compound & symmetry & system & method & result & experiment \\
\hline
ordered Mg₀.₅Zn₀.₅F₂ & Cmmm & -1.6% uniaxial strain along [010] & HSE06@PBE & calculated E_g 7.73 eV & - \\
K2NiF4-type SnBa₂O₄ & - & - & PBEsol & cell volume per atom 16.2 Å³/atom & volume = 16.17 Å³/atom (diffraction) \\
TaCu₃Te₃Se & R3m & +1.2% biaxial strain in the (10-10) plane & PBE & calculated E_g (direct) 1.615 eV & - \\
Sr2PbSnO6 & Fm-3m & - & rSCAN & calculated E_g (direct) 0.538 eV & - \\
ordered GaP₀.₄As₀.₆ & I-4m2 & -1.6% biaxial strain in the (001) plane & LDA & hole effective mass (harmonic mean over directions) 0.140 m_0; E_strain 4.846 meV per atom; direction-averaged in-plane stress σ_ip (positive for tension) -2.235 GPa & - \\
ZrSrO₂Br₂ & P4mm & - & PBE+D3(BJ) & calculated E_g 2.16 eV & - \\
HfGeZr₂Se₈ & P-42m & - & PBE0@PBE & calculated E_g 1.48 eV & - \\
Sc₄ZnCdO₈ & F-43m & +4.5% shear strain between [110] and [001] & HSE06 & calculated E_g (direct) 4.626 eV & - \\
Mo4SeTe7 & P3m1 & - & rev-vdW-DF2 & cell volume per atom 24.7 Å³/atom & - \\
InLiK₂Cl₆ & P4/mmm & - & PBEsol & density 2.596 g/cm3; average nearest-neighbor distance ⟨d_NN⟩ 2.627 Å; lattice parameter along the a axis 5.061 Å; unit-cell edge length c 10.31 Å; ⟨d_NN⟩ (K site, 4-fold coordination) 3.183 Å & - \\
Cu₃Sr₂O₄Br₂ & I4/mmm & +1% uniaxial strain along [001], other dimensions held & vdW-DF & calculated E_g 0.00 eV & - \\
Ag₂PtH₂ & Immm & +1.5% uniaxial strain along [010], other dimensions held & PBEsol & average nearest-neighbor distance ⟨d_NN⟩ 1.785 Å; shortest center-to-vertex distance in the Pt coordination polyhedron 1.682 Å; maximum first-shell bond length around platinum 1.682 Å & - \\